First-principles data

Calculations on hexagonal Ge₃Pt₈Si (space group P6̄m2, no. 187) with DFT (PBEsol) yield a DOS within ~0.4 eV of E_F of 0.449 states/eV per atom.
Calculations on tetragonal O₆Pb₂SnZr (space group P4mm, no. 99) (-3.6% uniaxial strain parallel to [001]) with DFT (PBEsol) yield a lattice parameter along the a axis of 5.851 Å, a cell length c of 4.036 Å, a calculated density of 8.657 g/cm³, a mean distance to the closest neighbouring atom of 2.132 Å, a minimum first-shell distance around Zr of 1.963 Å and a longest Zr–X distance (X = first-shell neighbor) of 2.091 Å.
With DFT (PBEsol), we obtain for trigonal AlIn₂N₃ (space group P3̄m1, no. 164) (-2.4% uniaxial strain parallel to [112̄0]) a hole eff. mass (directional harmonic avg.) of 0.627 mₑ, an E_strained − E_unstrained of 6.042 meV atom⁻¹ and a uniaxial stress (tension positive) of -7.224 GPa.
With SevenNet-0+D3(BJ) (machine-learned potential), we obtain for KLaSn2O6 (space group Amm2) a polycrystalline shear modulus in the Voigt-Reuss-Hill approximation of 75.66 GPa, a Hill Young's modulus E_H of 192.8 GPa, a Voigt-Reuss-Hill Poisson ratio ν_VRH of 0.274, a v_L (polycrystal) of 6.234 km/s, a speed of sound (shear waves, polycrystal) of 3.478 km/s and a θ_D from elastic constants of 483.2 K.
In experiments on GeRu (P213), the band gap is 0.15 eV (B20 cubic, ceramic, electrical resistivity). Calculations on B20 GeRu with DFT (PBE) (remark: doubtful: the gap is so narrow that the bands may be crossed or inverted) yield a calculated band gap of 0.14 eV.
Calculations on rhombohedral B₂MgO₆Zr (space group R3̄, no. 148) with MACE-MPA-0 (machine-learned potential) yield a cell volume per atom of 10.3 Å³ per atom.
Calculations on Li2Sr6SbAsO12 (space group R-3) (+0.8% biaxial strain in the (11-20) plane) with r2SCAN+SOC yield an electron effective mass of 0.45 mₑ.
With DFT-LDA, we obtain for hexagonal BCMn (space group P6̄m2, no. 187) a cell volume per atom of 7.6 Å³ per atom.
Calculations on PdNiIn3 (space group P3m1) (-0.75% uniaxial strain along [11-20]) with MACE-MPA-0 (machine-learned potential) yield an E_strained − E_unstrained of 0.320 meV atom⁻¹ and a uniaxial stress (tension positive) of -0.702 GPa.
Measurements on ZnTe (F-43m) find a volume of 28.22 Å³/atom (diffraction). Calculations on ZnTe (space group P6422) with SevenNet-0 (machine-learned potential) yield a cell volume per atom of 26.7 Å³ per atom.
When O3SrTi (Pm-3m) is measured, the band gap is 3.2 eV (cubic perovskite). Calculations on cubic O₃SrTi with GW (G₀W₀@PBE) yield a calculated band gap of 3.19 eV.
With DFT (PBEsol), we obtain for WNb2VO8 (space group Pm) a cell volume per atom of 11.0 Å³ per atom.
With DFT (PBE), we obtain for monoclinic B₄N₃P (space group Cm, no. 8) an electron effective mass of 0.45 mₑ.
Calculations on orthorhombic Mn₂SeTe (space group C222, no. 21) with r2SCAN meta-GGA yield a magnetic moment per atom of 0.00 Bohr magnetons per atom.
With DFT (PBEsol), we obtain for shandite-type In₂Ni₃S₂ (-1.5% uniaxial strain parallel to [0001]) a DOS within ~0.2 eV of E_F of 0.492 states/eV per atom.
In experiments on CuO2Sc (phase not stated), the optical gap is 3.3 eV. With DFT (PBEsol), we obtain for hexagonal delafossite CuO₂Sc a calculated band gap of 2.35 eV.
With DFT-LDA, we obtain for orthorhombic In₂STe (space group Ama2, no. 40) a calculated density of 6.051 g/cm³, a mean distance to the closest neighbouring atom of 2.752 Å, a lattice parameter along the a axis of 6.707 Å, a cell parameter along the b axis of 11.36 Å and a cell length c of 11.21 Å.
Calculations on rhombohedral AlFe₃O₆ (space group R3, no. 146) with DFT (PBE) (remark: doubtful) yield an electron effective mass of 3.78 mₑ.
Calculations on a two-dimensional (2D) nanosheet of GaInS₂ (isotropic in-plane strain of +1%) with optB86b-vdW (remark: doubtful) yield a valence band maximum below the vacuum level of 6.63 eV.
Calculations on cubic Al₄CoNi₃ (space group Im3̄m, no. 229) (+0.5% (001) biaxial strain) with MEAM (force field) yield an E_strained − E_unstrained of -0.196 meV atom⁻¹ and a mean biaxial stress (tension positive) of -0.558 GPa.
With DFT-LDA, we obtain for monoclinic Al₃As₈B₅ (space group Pm, no. 6) a DOS within ~0.4 eV of E_F of 0.205 states/eV per atom.
Calculations on rock-salt AgCl (space group Fm-3m) (at 4 GPa) with r2SCAN+D3(BJ) yield a hole eff. mass (directional harmonic avg.) of 0.634 mₑ.
With PET-MAD-S 1.6 (machine-learned potential), we obtain for rhombohedral GeN₂Zn (space group R3m, no. 160) an enthalpy of formation of -0.19 eV/atom.
With PBE+D3, we obtain for Li2Ag2SeTe (space group P4mm) a B_0 of 37 GPa.
Calculations on demicheleite-(Br) (BiSBr) (space group Pnma) with PBE+D3(BJ) (remark: doubtful) yield a hole eff. mass (directional harmonic avg.) of 0.853 mₑ.
With DFT (PBE), we obtain for orthorhombic GeO₈Si₃ (space group Cmmm, no. 65) (-1.6% (001) biaxial strain) an electron effective mass of 0.44 mₑ.
With DFT (PBE), we obtain for hexagonal Fe₄MnTi (space group P6̄m2, no. 187) (remark: doubtful) a cell volume per atom of 12.4 Å³ per atom.
Calculations on rhombohedral AsK₃Li₃P (space group R3m, no. 160) (+0.8% (0001) biaxial strain) with DFT (PBEsol) yield a cell volume per atom of 27.1 Å³ per atom.
Experiment gives MgO (Fm-3m) a volume of 9.34 Å³/atom (diffraction). With MACE-MPA-0 (machine-learned potential), we obtain for h-BN-type MgO a cell volume per atom of 11.2 Å³ per atom.
Calculations on orthorhombic AsGaInSb (space group Pmm2, no. 25) (with the lattice vectors of InGaPSb) with LAK yield a calculated band gap of 0.16 eV.
Calculations on monoclinic Co₂FeMnNi₄ (space group C2/m, no. 12) (-3.6% uniaxial strain parallel to [001]) with DFT (PBE) yield a DOS within ~0.2 eV of E_F of 1.007 states/eV per atom, a spin polarization near the Fermi level of -9.71 % and a maximum atom-resolved spin moment of 2.782 μ_B.
With DFT (PBE), we obtain for orthorhombic GeO₈Si₂Sn (space group Pmmm, no. 47) a cell volume per atom of 9.7 Å³ per atom.